DFT results

At the r²SCAN+rVV10 level, CsKAg2Te2 (space group P-3m1, #164) shows a calculated min. direct gap of 0.99 eV. At the HSE06 level, Bi3Mo2AsO12 (space group P1, #1) shows a calculated min. direct gap of 3.38 eV. According to HSE06, BiInSe (space group Pnma, #62) has a calculated min. direct gap of 1.14 eV. At the r2SCAN level, trigonal YOF shows a calculated min. direct gap of 5.50 eV. Experimentally, it has a band gap of 7.2 eV (powder). At the HSE06 level, SnP2Se6 (space group R3, #146) shows a calculated min. direct gap of 1.77 eV, a mass density of 4.08 g cm⁻³ and an energy relative to competing phases of -37 meV/atom. At the r2SCAN level, Ba3Bi2V3O14 (space group P-1, #2) shows a calculated min. direct gap of 0.54 eV. At the HSE06 level, CuAu-I ordered In0.5Ga0.5As (space group P-4m2, #115) shows a calculated min. direct gap of 0.63 eV. In experiments on In0.5Ga0.5As (alloy, F-43m), the band gap is 0.72 eV (polycrystal, 300 K, direct, n = 5e16 to 2.5e18 cm-3, photoconductivity). At the HSE06+D3 level, CsCrO3F (space group Cc, #9) shows a calculated min. direct gap of 4.60 eV, a mass density of 3.63 g cm⁻³ and an energy relative to competing phases of 68 meV/atom. At the HSE06 level, Ca6ZrO8 (space group Fm-3m, #225) shows a calculated min. direct gap of 5.78 eV, a mass density of 3.51 g cm⁻³ and an energy relative to competing phases of 6 meV/atom. At the HSE06 level, Li2CaSiO4 (space group I-42m, #121) shows a calculated min. direct gap of 7.72 eV. According to HSE06, Li6TeO6 (space group R-3, #148) has a calculated min. direct gap of 5.24 eV and a calculated energy gap including spin-orbit interaction of 5.05 eV. According to r²SCAN+U, h-MnInO3 (space group P6_3cm, #185) has a calculated min. direct gap of 1.18 eV.